DFT results

Calculations on AlGeLa3 (space group Pm-3m) with GGA-PBE yield an average volume per atom of 37.5 Å³/atom.
With PET-OMAD-S (machine-learned potential), we obtain for Ag2BrCl3Na2 (space group Pmm2) (+0.8% biaxial strain parallel to (001)) an average volume per atom of 22.1 Å³/atom.
Calculations on In2PSb (space group R-3m) with GGA-PBE yield an average volume per atom of 25.0 Å³/atom.
When unstrained Li2CdSnS4 (Pmn21) is measured, the volume is 22.48 Å³/atom (296 K, diffraction). With r²SCAN, we obtain for Li2CdSnS4 (space group Pmn21) (-1.5% biaxial strain in the (010) plane) an average volume per atom of 22.5 Å³/atom.